Computed values

Q: What does r2SCAN give for YInO3 [P63cm]?
A: The ΔHf is -2.9 eV per atom.

Task: estimate the PBEsol+D3(BJ) result for zinc blende AlAs (remark: doubtful: it includes the strain energy of another functional's geometry).
Answer: ΔHf -0.4 eV per atom
Measurements on it find a formation enthalpy of -120 kJ/mol (298 K, thermochemical tables).

Q: What does r2SCAN give for Zr₃W₃N₄ [C2]?
A: The ΔHf is -0.8 eV per atom.

Q: What does HSE06 give for HgSbTeI [Cm]?
A: The ΔHf is -0.3 eV per atom.

Q: What does LDA give for an atomically thin sheet of Ga₂Te₅ [C2/m] (1-layer-thick film) (remark: doubtful: it includes the strain energy of another functional's geometry)?
A: The ΔHf is -0.1 eV per atom.

Q: What does r2SCAN give for ScNbRuRh [F4̄3m]?
A: The ΔHf is -0.6 eV per atom.

Q: What does AM05 give for Ti₃Ni₂Si₄ [C2/m] (remark: doubtful: it includes the strain energy of another functional's geometry)?
A: The ΔHf is -0.8 eV per atom.

Q: What does PET-OMAD-S+D3(BJ) (machine-learned potential) give for AlGeP [P3m1]?
A: The ΔHf is -0.3 eV per atom.

Q: What does HSE06 give for La₄ZnAl₂ [R3̄m] (remark: doubtful: it includes the strain energy of another functional's geometry)?
A: The ΔHf is -0.3 eV per atom.

Q: What does PBEsol give for Cs₂AlH₃F₂ [Amm2]?
A: The ΔHf is -1.5 eV per atom.

Task: estimate the PET-OMat-S (machine-learned potential) result for Y₂Sc₄P₂As₃Sb [Cm].
Answer: ΔHf -1.3 eV per atom

Task: estimate the r2SCAN+D3(BJ) result for Sc₂GaSn₃ [I4₁/amd].
Answer: ΔHf -0.5 eV per atom

Q: What does AM05 give for BaMgAu [P6̄2m] (remark: doubtful: it includes the strain energy of another functional's geometry)?
A: The ΔHf is -0.5 eV per atom.

Q: What does HSE06 give for WP2 [C2/m] (remark: doubtful: it includes the strain energy of another functional's geometry)?
A: The ΔHf is -0.4 eV per atom.

Task: estimate the r2SCAN result for Sr₃CaAu₈Al₄ [Imm2].
Answer: ΔHf -0.7 eV per atom

Q: What does AM05 give for Ti₄SnBiN₂ [P6̄m2] (remark: doubtful: it includes the strain energy of another functional's geometry)?
A: The ΔHf is -1.2 eV per atom.